Simulation summary

monoclinic Na2TiO3 in C2/c, No. 15, -0.5% uniaxial strain along [001]; PBEsol; theoretical smallest direct gap: 3.417 eV
trigonal Tl2LiInCl6 in P-3m1, No. 164, -2% uniaxial strain along [0001]; HSE06@PBE; theoretical smallest direct gap: 4.854 eV
orthorhombic vanadia in Pmmn, No. 59, at 0.5 GPa; HSE03; theoretical smallest direct gap: 3.298 eV [observed: V2O5 (Pmmn) at ambient pressure: smallest direct gap 2.3 eV (powder, diffuse reflectance)]
hexagonal Li8TiO6 in P6_3cm, No. 185, on the lattice of Li8SiO6; PBE; theoretical smallest direct gap: 4.427 eV
trigonal SiH in P-3m1, No. 164, -1% biaxial strain in the (0001) plane; HSE06@PBE; theoretical smallest direct gap: 2.949 eV
LuAl3O6 in R3; PBEsol; theoretical smallest direct gap: 5.196 eV
trigonal ZrSnS3Se in P3m1, No. 156, at 4.5 GPa; GW (G0W0 from PBE); theoretical smallest direct gap: 1.854 eV
trigonal Ge3SSeTe in P3m1, No. 156, -2.25% biaxial strain in the (11-20) plane; HSE06@PBE; theoretical smallest direct gap: 0.760 eV
CO2 in Ima2; PBEsol+D3; theoretical smallest direct gap: 7.197 eV
PbSnCl4 in R-3m; HSE06; theoretical smallest direct gap: 3.700 eV
cubic ordered Sn0.125Si0.875 in P-43m, No. 215, +1% biaxial strain in the (001) plane; HSE06; theoretical smallest direct gap: 0.707 eV
cubic strontium titanium oxide in Pm-3m, No. 221, +2% uniaxial strain along [110]; HSEsol; theoretical smallest direct gap: 3.511 eV [observed: unstrained SrTiO3 (cubic perovskite, Pm-3m): smallest direct gap 3.77 eV (single crystal, 300 K, spectroscopic ellipsometry)]
cubic barium titanium oxide in Pm-3m, No. 221, on the lattice of SrTiO3; WC; theoretical smallest direct gap: 1.921 eV [observed: unstrained BaTiO3 (Pm-3m): band gap 3.41 eV (thermal gap from high-temperature equilibrium conductivity (above 600 C), conductivity minimum vs PO2)]
orthorhombic ruthenium ditelluride, +2.4% uniaxial strain along [100]; HSE06@PBE; theoretical smallest direct gap: 1.557 eV
tetragonal ordered SrCl0.4Br1.6 in P4/n, No. 85; HSE06@PBE; theoretical smallest direct gap: 5.844 eV
hexagonal gallium mononitride; GW (G0W0 from PBEsol); theoretical smallest direct gap: 2.848 eV [observed: band gap 3.44 eV (hexagonal, 298 K)]
trigonal Al3P2As in P3m1, No. 156; HSE06@PBE; theoretical smallest direct gap: 3.229 eV
BaCaAsI in Pmm2; HSE06; theoretical smallest direct gap: 1.665 eV
monoclinic magnesium metagermanate in Cm, No. 8, +1% uniaxial strain along [100]; PBEsol; theoretical smallest direct gap: 0.319 eV [observed: unstrained MgGeO3 (Pbca): optical gap 5.68 eV (polycrystal, 295 K, diffuse reflectance)]
Sr2BiAsO6 in I4/m, -1.5% biaxial strain in the (001) plane; HSE06@PBE; theoretical smallest direct gap: 3.713 eV
hexagonal ordered Hg0.5Zn0.5S in P6_3mc, No. 186, at 1.5 GPa; PBE+U; theoretical smallest direct gap: 0.570 eV
indium(II) sulfide, atomically thin sheet, +0.5% biaxial strain in its plane; HSE06@PBE; theoretical smallest direct gap: 2.910 eV
monoclinic BeCd4Se2Te3 in Cm, No. 8, -1% uniaxial strain along [001]; PBEsol+D3(BJ); theoretical smallest direct gap: 0.576 eV
Sc2PCl2Br in P2/m; HSE06; theoretical smallest direct gap: 2.284 eV